Simulation summary

PbGeS2 [P2_1/c] by HSE06 => calculated E_gap 1.93 eV
orthorhombic MgGeN2 [Pna21] by HSE06 => calculated E_gap 4.11 eV [measured: MgGeN2 (Pna21): band gap 4.28 eV (film, optical transmittance)]
SrSnSe2 [R-3m] by HSE06 => calculated E_gap 1.61 eV
Zn2GeS4 [I-42m] by an optimally tuned hybrid with spin-orbit coupling => calculated E_gap 4.15 eV
SrCuAl3 [I4mm] by r2SCAN => calculated E_gap 0.00 eV
B6TeO12 [R-3] by HSE06 => calculated E_gap 5.96 eV
beta-SrBr2 by HSE06 => calculated E_gap 5.32 eV
LaSmCu2O4 [R-3m] by HSE06 (remark: 4f levels left out) => calculated E_gap 3.84 eV
BaCaLa2O2F6 [P4mm] by HSE06 => calculated E_gap 5.67 eV
Mo2O3 [R-3c] by HSE06 => calculated E_gap 0.39 eV
SrAlGeO3(BO3) [R-3] by r2SCAN => calculated E_gap 4.58 eV
KOsCl6 [R-3] by HSE06 => calculated E_gap 2.15 eV
ThZr3O8 [P-42m] by G0W0 with spin-orbit coupling => calculated E_gap 5.43 eV
CsHoCoSe3 [Cmcm] by HSE06 (remark: 4f levels left out) => calculated E_gap 2.18 eV
GaGeSe [P-3m1] by HSE06 => calculated E_gap 0.76 eV
ZnAl10O16 [R3m] by r2SCAN => calculated E_gap 5.32 eV